First-principles data

| Crystal | Space group | expt. | Functional | Remark | Result |
|---|---|---|---|---|---|
| BaW2O6 | Pmma | - | hybrid DFT (HSE06) | the magnetic order is undecided | maximum atomic magnetic moment μ_max 0.27 μB; saturation magnetic polarisation Js 0.00 T; lowest energy among non-FM spin configurations, referenced to FM -19 meV per magnetic atom |
| ScIr3B2 | P6/mmm | - | DFT (r2SCAN) | the magnetic order is undecided | maximum atomic magnetic moment μ_max 0.25 μB; saturation magnetic polarisation Js 0.00 T; unsigned degree of spin polarisation at EF 0.00 %; lowest energy among non-FM spin configurations, referenced to FM -1 meV per magnetic atom |
| F5Li2V | C2/c, monoclinic | - | r2SCAN+U | - | maximum atomic magnetic moment μ_max 1.52 μB; saturation magnetic polarisation Js 0.00 T; lowest energy among non-FM spin configurations, referenced to FM -1 meV per magnetic atom |
| Ni6GaSi | P4/mmm | - | DFT (r2SCAN) | - | maximum atomic magnetic moment μ_max 0.27 μB; saturation magnetic polarisation Js 0.17 T; unsigned degree of spin polarisation at EF 74 %; lowest energy among non-FM spin configurations, referenced to FM 13 meV per magnetic atom |
| Gd2Ti2O7 | Fd-3m | ordered moment = 1.9 μB (pyrochlore, for Gd, 0.25 K, less ordered Gd sublattice (1/4 of sites), 4-k model, neutron diffraction) | DFT (r2SCAN) | - | maximum atomic magnetic moment μ_max 6.82 μB; saturation magnetic polarisation Js 0.00 T; lowest energy among non-FM spin configurations, referenced to FM -3 meV per magnetic atom |
| LaNbSi | P4/nmm, tetragonal | - | r2SCAN+rVV10 | - | maximum atomic magnetic moment μ_max 0.10 μB; saturation magnetic polarisation Js 0.00 T; unsigned degree of spin polarisation at EF 0.00 %; lowest energy among non-FM spin configurations, referenced to FM -7 meV per magnetic atom |
| CuNi4U | F-43m, cubic | - | DFT (r2SCAN) | - | maximum atomic magnetic moment μ_max 1.43 μB; saturation magnetic polarisation Js 0.12 T; unsigned degree of spin polarisation at EF 62 % |
| O3RuSr | Pnma, orthorhombic | ordered moment = 1.4 μB (for Ru, at a low temperature, by neutron diffraction, on a powder), saturation magnetisation = 0.201 T (orthorhombic perovskite, low-temperature value) | DFT (r2SCAN) | - | maximum atomic magnetic moment μ_max 1.13 μB; saturation magnetic polarisation Js 0.38 T; unsigned degree of spin polarisation at EF 100 %; lowest energy among non-FM spin configurations, referenced to FM 81 meV per magnetic atom |